Computed values

crystal & space group & lab value & theory & remark & result \\
\hline
demicheleite-(Cl) (BiSCl) & Pnma, orthorhombic & volume 25.79 Å³/atom (diffraction) & r2SCAN+rVV10 & - & volume 24.2 Å³/atom \\
rhombohedral ScInSi$_{2}$Te$_{6}$ & R3, rhombohedral & - & r²SCAN & or more & electron mass in the heaviest direction 50 mₑ \\
hexagonal LaCuPb & P6$_{3}$mc, hexagonal & - & r²SCAN & - & magnetic moment 0.00 μB/atom \\
Li2CoH4 & I4/mmm & - & isotropic Eliashberg theory in PBEsol & - & superconducting temperature by isotropic Eliashberg theory 0.0 K \\